First-principles data

Calculations on ordered Mg₀.₂₅Cd₀.₁₂₅Zn₀.₆₂₅O (space group Cm, #8) (+1% isotropic strain within the (001) plane) with LAK yield a calculated E_gap of 1.53 eV.

Calculations on vanadium disulfide (space group R3m, #160) (in the NbS₂ lattice) with PBE+D3(BJ) yield a N(E) within ~0.2 eV of EF of 0.485 states/eV per atom, a mean Fermi velocity ⟨vF⟩ of 1.580 10⁵ m/s, a spin polarization around the Fermi energy of -61.83 %, a maximum atom-resolved spin moment of 0.822 μ_B, a directionally averaged bare plasma frequency of 1.528 eV and a basal-plane Drude plasma energy ħω_p of 1.705 eV.

Calculations on HfW2Mo3N6 (space group P-3m1) (+2.25% biaxial strain in the (11-20) plane) with PBEsol yield an average volume per atom of 10.4 Å^3/atom.

Calculations on ordered In₀.₇₅Al₀.₂₅P (space group P3m1, #156) with PBE yield a directionally averaged hole effective mass (harmonic mean) of 0.208 m_0.

With HSE06@PBE, we obtain for perovskite cesium cadmium fluoride (+2% isotropic strain within the (001) plane) a calculated E_gap of 5.13 eV.

Calculations on In₅Ga₂PAs₆ (space group R3m, #160) (+1.5% isotropic strain within the (0001) plane) with PBEsol yield an E_strained − E_unstrained of 4.303 meV atom⁻¹ and an average of the two in-plane principal stresses (tension taken as positive) of 1.760 GPa.

With rev-vdW-DF2, we obtain for Fe₇Ge₄ (space group P6̄m2, #187) (+1% isotropic strain within the (112̄0) plane) a calculated E_gap of 0.00 eV.

Calculations on Cs₄Ge₃S₃ (space group Fmm2, #42) (under 0.5 GPa pressure) with PBEsol yield a N(E) within ~0.2 eV of EF of 0.269 states/eV per atom.

Calculations on ScHO₂ (space group P2₁/m, #11) with r2SCAN+D3(BJ) yield a formation enthalpy of -2.85 eV per atom. Experimentally, ScHO2 (orthorhombic) has a formation enthalpy of -2.8328 eV/atom (298 K).

With PBE, we obtain for hexagonal-diamond germanium (space group P6₃/mmc, #194) (2H diamond input geometry) an average volume per atom of 24.0 Å^3/atom. Measurements on Ge (Fd-3m) find a volume of 22.64 Å³/atom (298 K, diffraction).

Calculations on Zn2SSe (space group P-4m2) (+1.5% biaxial strain in the (110) plane) with HSE06@PBE yield a calculated E_gap of 2.37 eV.

With PET-OMat-S (machine-learned potential), we obtain for ordered Sn₀.₃₇₅Si₀.₆₂₅ (space group R3m, #160) (+1% isotropic strain within the (0001) plane) an E_strained − E_unstrained of 2.101 meV atom⁻¹ and an average of the two in-plane principal stresses (tension taken as positive) of 1.298 GPa.

With MACE-MPA-0 (machine-learned potential), we obtain for Sr₃ZrHf₂O₉ (space group P4/mmm, #123) (ε_biax = -2.25% in the (110) plane, all other strains zero) an E_strained − E_unstrained of 18.43 meV atom⁻¹ and an average of the two in-plane principal stresses (tension taken as positive) of -9.603 GPa.

Calculations on monoclinic barium bismuthate (space group C2/m, #12) with LDA (remark: doubtful) yield a N(E) within ~0.2 eV of EF of 0.046 states/eV per atom.

Calculations on Sc₅InN₆ (space group Cmmm, #65) with LDA (remark: doubtful: the gap is so narrow that the bands may be inverted) yield a CBM effective mass of 0.24 m_0.

Calculations on ordered In₁.₅Al₀.₅O₃ (space group R3, #146) (-1.2% isotropic strain within the (0001) plane) with PBE yield an a-axis lattice constant of 5.327 Å, a lattice constant c of 14.41 Å, a ρ of 6.574 g/cm3, an average distance from each atom to its closest neighbor of 2.005 Å, a shortest O–X distance (X in the first shell) of 1.923 Å and a longest O bond length in the first coordination shell of 2.297 Å.

With r2SCAN, we obtain for RhAuPb₄ (space group I422, #97) a N(E) within ~0.2 eV of EF of 0.489 states/eV per atom.

With MACE-MPA-0 (machine-learned potential), we obtain for LaRh2InPb (space group I4mm) a GH of 12.58 GPa, a VRH-averaged elastic modulus E of 35.85 GPa, an elastic stiffness c11 of 84.70 GPa, an elastic stiffness c12 of 72.33 GPa, an elastic stiffness c13 of 74.44 GPa and an elastic stiffness c33 of 114.9 GPa.

With rSCAN, we obtain for a 2D sheet of SnMoS₄ a workfunction of 6.22 eV.

With PET-OMat-S (machine-learned potential), we obtain for CdHgZnS₃ (space group P3m1, #156) an elastic stiffness c44 of 18.03 GPa, a VRH Poisson's ratio of 0.336, a longitudinal wave speed cL in a polycrystal of 3.905 km s⁻¹, a polycrystalline transverse sound velocity of 1.942 km s⁻¹ and a ΘD (elastic) of 223.9 K.

Calculations on Zr₂CN (space group P4/mmm, #123) (+2.4% shear deformation between [110] and [001]) with CHGNet 0.3.0 (machine-learned potential) yield an E_strained − E_unstrained of 1.483 meV atom⁻¹ and a shear stress τ of 1.587 GPa.

With PBEsol, we obtain for SrYCo₄C₄ (space group F222, #22) (-2% isotropic strain within the (001) plane) an a-axis lattice constant of 5.686 Å, a b of 8.462 Å, a lattice constant c of 9.151 Å, a ρ of 6.944 g/cm3, an average distance from each atom to its closest neighbor of 2.042 Å and a shortest C–X distance (X in the first shell) of 1.868 Å.

With LDA, we obtain for Li₂MgMn₃O₈ (space group R3̄m, #166) a calculated E_gap of 0.48 eV.

Calculations on Ga3AlO6 (space group Cm) (+3% shear strain between [100] and [010]) with GFN1-xTB (tight binding) yield an E_strained − E_unstrained of 2.407 meV atom⁻¹ and a shear stress τ of 2.323 GPa.

Calculations on CoNi2Cu3 (space group Pmmm) with MACE-MPA-0 (machine-learned potential) yield an average volume per atom of 11.4 Å^3/atom.

With PET-MAD-S 1.6 (machine-learned potential), we obtain for ScAl2BSb4 (space group P3m1) an elastic stiffness c11 of 71.76 GPa, an elastic stiffness c12 of 22.60 GPa, an elastic stiffness c13 of 37.73 GPa, an elastic stiffness c33 of 131.3 GPa and an elastic stiffness c44 of -21.56 GPa.

Calculations on CdMg₂CuO₄ (space group Pm, #6) with PET-OMat-S (machine-learned potential) (remark: without LO-TO splitting) yield a maximum zone-center phonon frequency (no LO-TO splitting) of 580 cm⁻¹.

With r2SCAN, we obtain for rock-salt ytterbium monosulfide an average volume per atom of 21.5 Å^3/atom. Measurements on YbS (Fm-3m) find a volume of 22.87 Å³/atom (diffraction).

With HSEsol, we obtain for calcium hexafluoroplatinate (space group R3̄, #148) a calculated E_gap of 4.70 eV.

Calculations on alpha-tellurium dioxide (+3% isotropic strain within the (100) plane) with PBEsol yield a lattice constant c of 7.671 Å, a ρ of 5.963 g/cm3, an average distance from each atom to its closest neighbor of 1.913 Å, a shortest O–X distance (X in the first shell) of 1.912 Å, a longest O bond length in the first coordination shell of 2.131 Å and an ε⊥ (normal to the (100) plane) of -3.205 %. When unstrained TeO2 (P41212) is measured, a = 4.812, c = 7.616 Å (diffraction) and the density is 5.9 g/cm³.

With PET-OMat-S (machine-learned potential), we obtain for C3Si5 (space group P3m1) an average volume per atom of 12.1 Å^3/atom.

With PBEsol, we obtain for sodium arsenide (space group Fm3̄m, #225) an a-axis lattice constant of 7.073 Å, a ρ of 2.701 g/cm3, an average distance from each atom to its closest neighbor of 3.063 Å, a shortest As–X distance (X in the first shell) of 3.063 Å and a longest As bond length in the first coordination shell of 3.063 Å. In the lab, Na3As (P63/mmc) shows a density of 2.36 g/cm³.